DFT results

Bi2Ge3O9 in P63/m, +1% biaxial strain in the (0001) plane; DFT-r2SCAN; cell parameter a 7.063 Å; lattice parameter c 9.835 Å; crystal density 6.095 g/cc; average nearest-neighbor distance 1.802 Å; shortest center-to-vertex distance in the Ge coordination polyhedron 1.739 Å; maximum first-shell bond length around germanium 1.781 Å; vs lab value: unstrained Bi2Ge3O9 (P63/m): a = 7.006, c = 9.786 Å (diffraction)
orthorhombic AlZr<sub>2</sub>O<sub>5</sub> in Cmcm; DFT (LDA); electronic density of states near the Fermi level (within about 0.4 eV) 0.257 states/eV per atom
orthorhombic Al<sub>4</sub>RuCo<sub>5</sub>WTi in Pmmm; DFT-PBEsol; atomic volume 12 Å³ per atom
tetragonal Pb<sub>6</sub>AgBa in P4/mmm; DFT (LDA); atomic volume 32 Å³ per atom
monoclinic RuSe<sub>4</sub> in C2/m, under biaxial strain of -1.5% in the (001) plane; r2SCAN+rVV10; cell parameter a 11.59 Å; cell length b 3.734 Å; lattice parameter c 4.942 Å; crystal density 6.647 g/cc; average nearest-neighbor distance 2.420 Å; shortest center-to-vertex distance in the Se coordination polyhedron 2.404 Å
triclinic AuTl<sub>2</sub>I<sub>3</sub>Br<sub>2</sub> in P-1; DFT-PBEsol; E<sub>form</sub> -0.6 eV per atom
tetragonal Cu<sub>2</sub>Au<sub>9</sub>Mn in P4/mmm, under 5 GPa pressure; DFT-PBEsol; net spin moment 0.4 Bohr magnetons per atom
cubic TlCdLi<sub>2</sub> in F-43m; DFT-PBEsol; single-crystal elastic constant C44 37.64 GPa; ν<sub>H</sub> 0.290
Sc4AsTeSeS in P2/m, monoclinic; MACE-MPA-0 (machine-learned potential); atomic volume 21 Å³ per atom
Cu2HPSe4 in P1; SevenNet-0 (machine-learned potential); atomic volume 20 Å³ per atom
ZnAlInS2Te2 in C2; DFT-r2SCAN; cell parameter a 8.143 Å; cell length b 11.04 Å; lattice parameter c 5.936 Å; crystal density 4.502 g/cc; average nearest-neighbor distance 2.418 Å; conventional-cell β 133.3 °
URuGa5 in P4/mmm, +2.4% uniaxial strain along [001]; DFT-PBEsol; cell parameter a 4.252 Å; lattice parameter c 6.832 Å; crystal density 9.246 g/cc; average nearest-neighbor distance 2.647 Å; shortest center-to-vertex distance in the U coordination polyhedron 2.958 Å; maximum first-shell bond length around uranium 3.416 Å; vs lab value: unstrained URuGa5 (HoGa5Co type, P4/mmm): c = 6.8 Å
monoclinic AlGa<sub>7</sub>As<sub>2</sub>Sb<sub>6</sub> in Pm; DFT-r2SCAN (remark: doubtful: the gap is so narrow that the bands may be crossed or inverted); calculated smallest valence-to-conduction band gap at the same k-point 0.076 eV
orthorhombic MoTi<sub>3</sub>Si<sub>4</sub> in Pmmm, under biaxial strain of +1.5% in the (001) plane; DFT-r2SCAN; electronic density of states near the Fermi level (within about 0.2 eV) 0.544 states/eV per atom; strain energy 3.032 meV/atom; mean in-plane stress (negative in compression) 2.596 GPa
rhombohedral MoAl<sub>3</sub>C<sub>4</sub> in R-3m, in the Ti<sub>3</sub>MoC<sub>4</sub> lattice; DFT-PBEsol; electronic density of states near the Fermi level (within about 0.2 eV) 0.412 states/eV per atom; isotropic shear modulus μ (Hill approximation) 93.91 GPa; E<sub>Hill</sub> 244.2 GPa; single-crystal elastic constant C11 344.5 GPa; single-crystal elastic constant C12 138.7 GPa; single-crystal elastic constant C13 120.1 GPa
rhombohedral Al<sub>2</sub>W<sub>5</sub>C<sub>3</sub> in R-3m, under biaxial strain of -3% in the (11-20) plane; PET-MAD-S 1.6 (machine-learned potential); strain energy 32.97 meV/atom; mean in-plane stress (negative in compression) -14.12 GPa
BaNiC2O6 in R-3m; PBEsol+DMFT (remark: not the ground state); calculated band-gap energy 5.2 eV
α-antimony tritelluride, under +3.6% shear between [11-20] and [1-100]; HSE06+D3; calculated smallest valence-to-conduction band gap at the same k-point 0.248 eV; strain energy 3.868 meV/atom; τ 1.072 GPa
Pd6Cu2Zn in Fmmm; DFT-PBEsol; E<sub>form</sub> -0.2 eV per atom
Ru4Pd4Ni in I4/mmm, +3% uniaxial strain along [001], other dimensions held; MACE-MPA-0 (machine-learned potential); strain energy 11.54 meV/atom; uniaxial stress σ (positive in tension) 8.347 GPa
trigonal MoV<sub>2</sub>CrN<sub>4</sub> in P-3m1, P-3m1 atomic arrangement with 9% mixed pairs; DFT-PBEsol; E<sub>form</sub> -1.0 eV per atom
orthorhombic Fe<sub>4</sub>EuCaSi<sub>4</sub> in Cmmm, under biaxial strain of -3% in the (010) plane; SCAN+rVV10; spin polarization P close to the Fermi level -13.39 %; largest single-site spin moment (m<sub>max</sub>) 6.498 Bohr magnetons
Mn4NbGa3 in I4/mmm; PET-OMat-S (machine-learned potential); bulk modulus B 145 GPa
rhombohedral CAtN in R3m, in the CIN lattice; HISS+SOC (remark: doubtful); m<sub>e</sub>* 0.98 m0
C7H4I2Se in P21/m, on the lattice of C7H4Br2Se; r2SCAN+D3(BJ); calculated band-gap energy 0.7 eV
Mg2Co5O7 in Imm2; rigid-ion Morse (force field); isotropic shear modulus μ (Hill approximation) 32.05 GPa; E<sub>Hill</sub> 88.24 GPa; ν<sub>H</sub> 0.377; longitudinal sound velocity v<sub>l</sub> (polycrystalline) 6.010 km/s; S-wave velocity of the polycrystalline material 2.674 km/s; Θ<sub>D</sub> (elastic) 391.8 K
triclinic C<sub>12</sub>H<sub>12</sub>Br<sub>4</sub>CuN<sub>2</sub> in P-1, under biaxial strain of -0.8% in the (100) plane; r2SCAN+rVV10 (remark: doubtful: a missing or small moment may come from starting with too little spin, or none); electronic density of states near the Fermi level (within about 0.4 eV) 0.087 states/eV per atom
hexagonal Co<sub>5</sub>Ru in P-62m; DFT-r2SCAN; electronic density of states near the Fermi level (within about 0.2 eV) 0.920 states/eV per atom; spin polarization P close to the Fermi level -49.54 %; isotropic shear modulus μ (Hill approximation) 70.56 GPa; E<sub>Hill</sub> 190.9 GPa; single-crystal elastic constant C11 326.2 GPa; single-crystal elastic constant C12 234.2 GPa
orthorhombic PtSeO<sub>4</sub> in Cmcm, under 2.5 GPa pressure; DFT-HSE06; m<sub>e</sub>* 0.47 m0
monoclinic VMo<sub>2</sub>S<sub>3</sub>Se<sub>3</sub> in Cm; BEEF-vdW (remark: doubtful: it includes the strain energy of another functional's geometry); E<sub>form</sub> -0.7 eV per atom
cubic yttrium hexaboride (YB<sub>6</sub>) in Pm-3m; HSE12s; electronic density of states near the Fermi level (within about 0.2 eV) 0.107 states/eV per atom
tetragonal Co<sub>5</sub>Y<sub>2</sub>P<sub>2</sub> in P4/mmm; DFT-r2SCAN; atomic volume 14 Å³ per atom